Computed values

ZnMg3SeS2Te (Pmm2), Pmm2 ordering, 57% unlike pairs / DFT-r2SCAN / volume 25 Å³/atom
CoRhScSi2 (C2), -1% uniaxial strain parallel to [100] / DFT-PBEsol / volume 14 Å³/atom
ZrW2MoSe3S5 (Pm), -0.5% uniaxial strain along [100] / r²SCAN+D3(BJ) / volume 20 Å³/atom
4H-metallic silver, -1% uniaxial strain parallel to [0001] / MACE-MPA-0 (machine-learned potential) / volume 18 Å³/atom; vs measured: unstrained Ag (P63/mmc): volume 18.04 Å³/atom (diffraction)
CdSiN2 (I-42d) / PET-MAD-S 1.6 (machine-learned potential) / volume 12 Å³/atom
layered perovskite Ti2Ca3O7, 5 GPa / DFT-PBEsol / volume 11 Å³/atom
SnV3O8 (P2) / DFT-PBEsol / volume 10 Å³/atom
PbAg2BaSSe3 (Cm) / r²SCAN-L / volume 28 Å³/atom
PbSn3Ag4Ba2 (P-4m2) / DFT-PBEsol / volume 26 Å³/atom
C18H4Cl4As4S4 (P-1), 0.5 GPa / r²SCAN+D3(BJ)-ATM / volume 15 Å³/atom
NaLiSn4Cl10 (I422) / DFT-PBEsol / volume 25 Å³/atom
HgGe3C2 (P3m1) / SG4 / volume 16 Å³/atom
Mn2CaCs2Te4 (C2/m), +1.6% (010) biaxial strain / DFT-PBEsol / volume 35 Å³/atom
CdZn5SSe5 (P3m1), -2.4% uniaxial strain along [11-20] / DFT-PBEsol / volume 23 Å³/atom
Ga4InHgSe8 (P-42m), +0.5% (001) biaxial strain / CHGNet 0.3.0 (machine-learned potential) / volume 27 Å³/atom
RhFeZr2 (Fm-3m) / DFT-r2SCAN / volume 17 Å³/atom